Calculated properties

1. Cd4SnS5 (Imm2): r2SCAN+D3(BJ) mean atomic volume 26 Å³/atom
2. IrPb (Cmcm): HSE06 mean atomic volume 21 Å³/atom; vs experiment: IrPb (P63/mmc): volume 19.21 Å³/atom (diffraction)
3. Rb2PtP2 (Cmcm), on the lattice of Cs2PtP2: r2SCAN calculated band gap 1.2 eV
4. Sr2AuAl7 (P-4m2): OFR2 mean atomic volume 21 Å³/atom